DFT results

r2SCAN predicts that Co3Zn in P-6m2 has a volume of 11.3 Å3/atom.
HSE06 predicts that Sr3SnGe2F18 in Immm has a volume of 19.6 Å3/atom.
r2SCAN gives ordered Hf0.5Ti0.5NbO4 in Cmm2, orthorhombic a volume of 11.8 Å3/atom.
PBEsol gives In6Pd2Rh in P-3m1, trigonal a volume of 21.2 Å3/atom.
r2SCAN predicts that Zn5Au in P21/m, monoclinic has a volume of 14.9 Å3/atom.
PBEsol gives Al7Ag4 in C2/m, monoclinic a volume of 16.2 Å3/atom.
PET-OMat-S (machine-learned potential) predicts that ordered In0.25Ga0.75 in I4/mmm, tetragonal has a volume of 21.5 Å3/atom.
PET-OMAD-S (machine-learned potential) predicts that Hf2Te3 in P21/m, monoclinic has a volume of 26.5 Å3/atom.
r2SCAN predicts that Pd2Nb in Immm, orthorhombic has a volume of 15.6 Å3/atom.
PBEsol predicts that Cd2BeMg3Se6 in P1, triclinic has a volume of 24.9 Å3/atom.
MACE-MPA-0 (machine-learned potential) predicts that BiAgMg in P4/nmm, tetragonal has a volume of 23.9 Å3/atom.
EAM (force field) gives D019 PtCo3 in P63/mmc, hexagonal a volume of 11.7 Å3/atom.
PBEsol gives Al2MoCr3V6 in I4mm, tetragonal a volume of 13.0 Å3/atom.
As measured, BiBaO3 (C2/m) has a volume of 16.51 Å³/atom (diffraction). PBEsol gives monoclinic BiBaO3 in C2/m, monoclinic a volume of 16.4 Å3/atom.
HSE06 predicts that AuSrSbTe3 in P21/m, monoclinic has a volume of 31.7 Å3/atom.
PET-OMat-S (machine-learned potential) predicts that SnNiRhLaAs in P4/nmm, tetragonal has a volume of 19.6 Å3/atom.
r2SCAN predicts that Cu3Ag2Co in P-3m1, trigonal has a volume of 13.5 Å3/atom.
Experimentally, Sn3Yb (Pm-3m) has a volume of 28.72 Å³/atom (diffraction). SevenNet-l3i5 (machine-learned potential) predicts that Sn3Yb in Pm-3m, cubic has a volume of 26.5 Å3/atom.
PBEsol predicts that V2S3 in R-3c, rhombohedral has a volume of 15.0 Å3/atom.
MACE-MPA-0 (machine-learned potential) gives CrSr2BaF8 in P-1, triclinic a volume of 17.6 Å3/atom.
r2SCAN gives Cs2N3Br in P4/mbm, tetragonal a volume of 27.8 Å3/atom.
r2SCAN gives Al2GaP2Sb in I-4m2, tetragonal a volume of 23.2 Å3/atom.
PBEsol predicts that Ga6Y2As7N in Amm2, orthorhombic has a volume of 21.3 Å3/atom.
PBEsol gives Zn4TaZr5 in P4/mmm, tetragonal a volume of 18.3 Å3/atom.
PBEsol predicts that La2GdO3 in P-3m1, trigonal has a volume of 15.7 Å3/atom.
PBEsol predicts that Al3NiPt2Ti3 in P-62m, hexagonal has a volume of 14.9 Å3/atom.
r2SCAN-L predicts that GaPd6W in P4/mmm, tetragonal has a volume of 15.1 Å3/atom.
rev-vdW-DF2 predicts that Sb2SSeTe in C2/m, monoclinic has a volume of 28.2 Å3/atom.
PBEsol gives Zn2Zr4O in P-1, triclinic a volume of 17.1 Å3/atom.
HSE06+D3 gives SiSbTe3 in R-3 a volume of 32.4 Å3/atom.
In experiments on Pd (Fm-3m), the volume is 14.71 Å³/atom (diffraction). MEAM (force field) gives hcp Pd in P63/mmc a volume of 14.7 Å3/atom.
When TiC (Fm-3m) is measured, the volume is 10.13 Å³/atom (diffraction). r2SCAN gives TiC in P63/mmc a volume of 10.8 Å3/atom.